compound, symmetry, case, method, remark, result, experimental value
Mg4Pb4S7Se, "C2/m, #12", "V(Pb)× center (site 2 of 2), 32-atom supercell", HSE06, -, calculated largest eigenvalue gap in the neighborhood of the Fermi level 1.373 eV; calculated gap between the highest occupied and lowest unoccupied levels 0.121 eV, -
YLuS3, "Cmcm, #63", -, Hartree-Fock, -, calculated largest eigenvalue gap in the neighborhood of the Fermi level 7.694 eV; calculated gap between the highest occupied and lowest unoccupied levels 7.694 eV, -
TeS, "P1, #1", "Br(S) center (site 1 of 3), doped with 3.7% bromine", rVV10, -, calculated largest eigenvalue gap in the neighborhood of the Fermi level 0.597 eV; calculated gap between the highest occupied and lowest unoccupied levels 0.000 eV, -
titanite-type CaAlSiO4F, -, -, HSE06, -, calculated largest eigenvalue gap in the neighborhood of the Fermi level 7.235 eV; calculated gap between the highest occupied and lowest unoccupied levels 7.235 eV, -
Mg2CdSn3O6, "Cm, #8", "V(O)× center (site 3 of 3), 48-atom supercell", rev-vdW-DF2, -, calculated largest eigenvalue gap in the neighborhood of the Fermi level 0.927 eV; calculated gap between the highest occupied and lowest unoccupied levels 0.927 eV, -
Sr5Bi2O2, "P4/mmm, #123", -, optB88-vdW, -, calculated largest eigenvalue gap in the neighborhood of the Fermi level 0.693 eV; calculated gap between the highest occupied and lowest unoccupied levels 0.693 eV, -
B6P5Sb, "Cm, #8", "Cu(i)× center, 48-atom supercell", MS0, -, calculated largest eigenvalue gap in the neighborhood of the Fermi level 1.002 eV; calculated gap between the highest occupied and lowest unoccupied levels 0.000 eV, -
SnWO5, "C2, #5", "Al(Sn) center, site fraction 1/4", GAM, -, calculated largest eigenvalue gap in the neighborhood of the Fermi level 2.046 eV; calculated gap between the highest occupied and lowest unoccupied levels 0.132 eV, -
Ca2Sb2O7, Imma, "S substituting for O (2-fold site), 1 in 28", HISS, -, calculated largest eigenvalue gap in the neighborhood of the Fermi level 4.161 eV; calculated gap between the highest occupied and lowest unoccupied levels 4.161 eV, "undoped Ca2Sb2O7 (orthorhombic, Imma): band gap = 4.5 eV (powder, UV-vis diffuse reflectance)"
K3CrH6, Fm-3m, "neutral K vacancy (6-fold site), 40-atom cell", HSE06, doubtful, calculated largest eigenvalue gap in the neighborhood of the Fermi level 1.378 eV, -
CuBSSe, "Cc, #9", -, HSE06, -, calculated largest eigenvalue gap in the neighborhood of the Fermi level 2.400 eV; calculated gap between the highest occupied and lowest unoccupied levels 2.400 eV, -
AsSeS, "P1, #1", "V(Se)× center (site 2 of 2), 36-atom supercell", HSE06+D3(BJ), -, calculated largest eigenvalue gap in the neighborhood of the Fermi level 1.968 eV; calculated gap between the highest occupied and lowest unoccupied levels 1.968 eV, -
Cs2NaFeCl6, I4/mmm, -, HSE06, -, calculated largest eigenvalue gap in the neighborhood of the Fermi level 3.115 eV; calculated gap between the highest occupied and lowest unoccupied levels 3.115 eV; maximum local spin moment 4.197 μ_B, "Cs2NaFeCl6 (Fm-3m): optical gap = 2.48 eV (at 90 K, by optical absorption, on a single crystal), ordered moment = 3.4 μB (for Fe, 1.5 K, neutron powder diffraction)"
calcium carbide-III, "C2/m, #12", "N(C) center (5-fold site), site fraction 1/16", PBEsol, -, calculated largest eigenvalue gap in the neighborhood of the Fermi level 1.752 eV; calculated gap between the highest occupied and lowest unoccupied levels 0.000 eV, -
AgAlO2, Pna21, "Li substituting for Al, 1 in 8", HSE06, -, calculated largest eigenvalue gap in the neighborhood of the Fermi level 1.314 eV; calculated gap between the highest occupied and lowest unoccupied levels 0.624 eV; net spin magnetic moment per cell 2 μ_B; maximum local spin moment 0.320 μ_B, "AgAlO2 (Pna21): optical gap = 2.8 eV (give or take 0.1, at an unstated temperature, by diffuse reflectance, on a powder)"
LaTaN2O, "Pmc2_1, #26", "S(N) center (4-fold site), site fraction 1/16", r2SCAN, -, calculated largest eigenvalue gap in the neighborhood of the Fermi level 1.386 eV; calculated gap between the highest occupied and lowest unoccupied levels 0.000 eV, "undoped LaTaN2O (phase not stated): optical gap = 2.0 eV (powder, diffuse reflectance onset)"